First-principles data

tetragonal CdHg4Se5 (I-4, tetragonal) was studied in PET-OMAD-S (machine-learned potential), where its bulk modulus equals 50 GPa.

PbHfO3 (Ima2) (+1.5% shear strain between [001] and [010]) was studied in PBE0, where its computed band gap equals 3.9 eV. Measurements on unstrained PbHfO3 (perovskite, Pbam) find a band gap of 3.4 eV (optical measurement).

Hf2Sn3S2Se8 (P3m1) (+4.5% biaxial strain in the (0001) plane, other dimensions held) was studied in r2SCAN+D3(BJ), where its mean in-plane stress, positive in tension equals 5.596 GPa.

Within DFT (PBEsol), PtPdFe3 (I4mm) is found to have a computed band gap of 0.0 eV.

cubic H6InTl (Fm-3m, cubic) was studied in DFT-LDA (remark: without LO-TO splitting), where its top optical phonon equals 1539 cm⁻¹.

tetragonal AlCo5Cu (I4mm, tetragonal) (biaxially strained by -0.8% in the (001) plane) was studied in PBEsol+DMFT, where its largest lasting moment of a d shell in the paramagnet equals 0.913 μB, its largest instantaneous moment of a d shell equals 1.641 μB and its mass enhancement of the quasiparticles equals 2.234.

Within DFT (PBEsol), tetragonal HfIn2Pd12Zr (I4/mmm, tetragonal) is found to have a bulk modulus of 184 GPa.

Within DFT-LDA, orthorhombic CoIr3Ni2Y6Zn3 (Imm2, orthorhombic) is found to have a density of states within about 0.4 eV of the Fermi level of 0.667 states/eV per atom.

monoclinic BaS3Sr2 (C2/m, monoclinic) was studied in DFT (PBEsol), where its computed band gap equals 2.2 eV.

γ-molybdenum monocarbide (P-6m2, hexagonal) (biaxially strained by +1.5% in the (0001) plane) was studied in HSE06 hybrid DFT, where its computed band gap equals 0.0 eV. As measured, unstrained MoC (NaCl type, Fm-3m) has a band gap of 0 eV (a metal, no gap).

Within DFT (PBEsol), hexagonal Fe4NiPt (P6/mmm, hexagonal) (biaxially strained by -1% in the (0001) plane) is found to have a net moment of 1.3 μB per atom.

Within GLLB-SC, rhombohedral cadmium cyanamide (R-3m, rhombohedral) (remark: doubtful) is found to have a hole mass (harmonic mean over directions) of 0.768 m_e.

tetragonal Fe3IO8Pb4 (P4/mmm, tetragonal) (at 3 GPa) was studied in DFT (PBEsol), where its net moment equals 0.7 μB per atom.

VNO2Cl6 (Cmmm) was studied in LDA+U (remark: doubtful), where its mean electron mass equals 3.75 electron masses.

Within AM05, orthorhombic Ga2Ir2MgNiZr3 (Amm2, orthorhombic) (remark: doubtful: it includes the strain energy of another functional's geometry) is found to have an energy of formation of -0.7 eV per atom.

Within DFT (PBEsol), NaCrO2 (C2/m) is found to have a volume of 10 Å³ per atom.